DFT results

With HSE06 hybrid DFT, we obtain for Ba₃Ho₂P₄S₁₆ in Pbcn, no. 60 (single point on the r2SCAN geometry) (remark: 4f levels left out) a computed electronic band gap of 3.4 eV.
Calculations on KO₆Te₂Y in Pnma, no. 62 (single point on the r2SCAN geometry) with HSE06 hybrid DFT yield a computed electronic band gap of 4.2 eV.
With r2SCAN, corrected for spin-orbit coupling, we obtain for anglesite (PbSO4) in Pnma a computed electronic band gap of 4.1 eV.
In experiments on Mo3O8Zn2 (P63mc), the band gap is 1.9 eV. With r2SCANh, we obtain for Mo₃O₈Zn₂ in P6₃mc, no. 186 (DFT+U geometry obtained with the r2SCAN functional) a computed electronic band gap of 2.7 eV.
In experiments on SrTiO3 (Pm-3m), the band gap is 3.2 eV (cubic perovskite). Calculations on cubic strontium titanate with vdW-DF3-opt2 yield a computed electronic band gap of 1.9 eV.
When Y2O3 (Ia-3) is measured, the band gap is 5.6 eV (approximate value). Calculations on C-type yttrium oxide with HSE06 hybrid DFT yield a computed electronic band gap of 5.7 eV.
Calculations on inverse spinel magnesium ferrite in Imma, no. 74 (DFT+U geometry obtained with the r2SCAN functional) with PBE0 yield a computed electronic band gap of 3.5 eV.
With DD-RSH-CAM, we obtain for Ga₃Ge₂O₁₀Pr₃S₃ in P-62c, no. 190 (single point on the r2SCAN geometry) (remark: 4f levels left out) a computed electronic band gap of 5.6 eV.
In the lab, InKSe2 (C2/c) shows a band gap of 2.71 eV (film, UV/visible spectroscopy). With HISS, we obtain for InKSe₂ in C2/c, no. 15 (cell and ions relaxed in r2SCAN+rVV10) a computed electronic band gap of 2.9 eV.
Measurements on BiOBr (P4/nmm) find a band gap of 2.64 eV (PbFCl type). With HSE06 hybrid DFT, we obtain for tetragonal bismuth oxybromide in P4/nmm, no. 129 (cell and ions relaxed in r2SCAN+rVV10) a computed electronic band gap of 3.0 eV.
Experiment gives GaS (P63/mmc) a band gap of 2.5 eV. With DD-r2SCANH with spin-orbit coupling, we obtain for β-gallium(II) sulfide in P6₃/mmc, no. 194 (cell and ions relaxed in r2SCAN+rVV10) a computed electronic band gap of 2.8 eV.
Calculations on MnP-type IrSi in Pnma with HSE06+D3 yield a computed electronic band gap of 0.0 eV.
With r2SCANh, we obtain for Cu3PS4 in Pmn21 (on the r2SCAN structure) a computed electronic band gap of 2.1 eV.
Experimentally, NaCl (Fm-3m) has a band gap of 8.5 eV (rock-salt, approximate). Calculations on NaCl (sodium chloride) with HSE06+D3 yield a computed electronic band gap of 6.8 eV.
When Li3N (P6/mmm) is measured, the band gap is 2.2 eV (300 K). Calculations on Li3N in P6/mmm (on the r2SCAN structure) with G₀W₀@HSE06 yield a computed electronic band gap of 2.6 eV.
Calculations on scheelite-type SrMoO4 in I41/a (on the r2SCAN structure) with B3LYP yield a computed electronic band gap of 5.6 eV.
Calculations on Ce3Ga3Ge2O10S3 in P-62c with HSE06 hybrid DFT yield a computed electronic band gap of 3.1 eV.
With LAK, we obtain for PbB₄O₇ (lead tetraborate) in Pmn2₁, no. 31 a computed electronic band gap of 5.0 eV.
With HSE06 hybrid DFT, we obtain for pyrochlore ytterbium titanate a computed electronic band gap of 4.1 eV.
Calculations on titanite (calcium titanium silicate) in C2/c, no. 15 with r2SCAN0 yield a computed electronic band gap of 5.9 eV.
Experimentally, Ca12Al14O33 (I-43d) has a band gap of 6.5 eV (undoped insulator, to cage conduction band). Calculations on Ca₁₂Al₁₄O₃₃ (C12A7) in I-4, no. 82 (single point on the r2SCAN geometry) with G₀W₀@r2SCAN yield a computed electronic band gap of 4.0 eV.
Experimentally, Ce2O3 (P-3m1) has a band gap of 2.4 eV. With LC-ωPBE, we obtain for Ce2O3 in P-3m1 (on the r2SCAN+U structure) a computed electronic band gap of 8.6 eV.
As measured, ZnSnP2 (I-42d) has a band gap of 1.45 eV (chalcopyrite). With HSE06, corrected for spin-orbit coupling, we obtain for chalcopyrite zinc tin phosphide in I-42d, no. 122 a computed electronic band gap of 1.7 eV.
Measurements on Ge3Ru2 (P-4c2) find a band gap of 0.34 eV (tetragonal high-temperature phase, high-temperature phase, gap derived from resistivity, resistivity vs temperature). With B3LYP, we obtain for high-temperature Ge₃Ru₂ a computed electronic band gap of 1.2 eV.